DFT results

Task: estimate the HSE06 result for Hf2TlC [P63/mmc] (+1.5% uniaxial strain along [0001]).
Answer: electronic density of states near the Fermi level (within about 0.2 eV) 0.167 states/eV per atom

Q: What does OFR2 give for tetragonal Ir₃Si [I4/mcm, No. 140] (-1% (110) biaxial strain) (remark: doubtful: the average over energy may be far from the value at the Fermi level itself, and can even change the other way)?
A: The electronic density of states near the Fermi level (within about 0.2 eV) is 0.578 states/eV per atom.

Task: estimate the HSE06 result for tetragonal Zr₃W₂ [I4/mmm, No. 139] (uniaxial strain ∥ [001]: -0.8%).
Answer: electronic density of states near the Fermi level (within about 0.2 eV) 0.903 states/eV per atom, E_strained − E_unstrained 0.466 meV atom⁻¹ and uniaxial tensile stress (negative in compression) -0.625 GPa

Task: estimate the vdW-DF2 result for Cr3Si-type V₃Ni (uniaxial strain ∥ [111]: -3%).
Answer: electronic density of states near the Fermi level (within about 0.2 eV) 1.480 states/eV per atom

Task: estimate the PBEsol result for trigonal CuZnO₂ [P3m1, No. 156].
Answer: electronic density of states near the Fermi level (within about 0.2 eV) 0.666 states/eV per atom and average band velocity magnitude at E_F 2.192 10⁵ m/s

Task: estimate the HSE06 result for tetragonal PbHgS₂ [P4/mmm, No. 123].
Answer: electronic density of states near the Fermi level (within about 0.2 eV) 0.228 states/eV per atom

In the lab, FeAu (P4/mmm) shows an ordered moment of 2.5 μB (film, for Fe).
Q: What does HSE06 give for tetragonal FeAu [P4/mmm, No. 123]?
A: The electronic density of states near the Fermi level (within about 0.2 eV) is 0.356 states/eV per atom, the spin polarization around the Fermi energy is -36.21 % and the largest single-site spin moment (m_max) is 3.336 Bohr magnetons.

Q: What does HSE06 give for monoclinic RuAgCu₂ [P2/m, No. 10] (+3.6% (001) biaxial strain)?
A: The electronic density of states near the Fermi level (within about 0.2 eV) is 0.247 states/eV per atom and the average band velocity magnitude at E_F is 8.471 10⁵ m/s.

Task: estimate the LDA result for tetragonal SrZnO₂ [P4/mmm, No. 123].
Answer: electronic density of states near the Fermi level (within about 0.2 eV) 0.087 states/eV per atom

Q: What does r2SCAN give for tetragonal Mn₂Al [I4/mmm, No. 139] (+0.5% (110) biaxial strain)?
A: The electronic density of states near the Fermi level (within about 0.2 eV) is 0.927 states/eV per atom, the average band velocity magnitude at E_F is 2.234 10⁵ m/s, the E_strained − E_unstrained is 0.822 meV atom⁻¹ and the ⟨σ_∥⟩ (tension positive) is 2.256 GPa.

Q: What does MS1 give for tetragonal Ta₅Hf₂ [I4/mmm, No. 139] (in the unit cell of Ta₅Nb₂)?
A: The electronic density of states near the Fermi level (within about 0.2 eV) is 1.374 states/eV per atom.

Q: What does r2SCAN give for hexagonal HfTiP [P-62m, No. 189] (uniaxial ε_[11-20] = +1%, ε_⊥ = 0)?
A: The electronic density of states near the Fermi level (within about 0.2 eV) is 0.870 states/eV per atom, the E_strained − E_unstrained is 1.367 meV atom⁻¹ and the uniaxial tensile stress (negative in compression) is 2.864 GPa.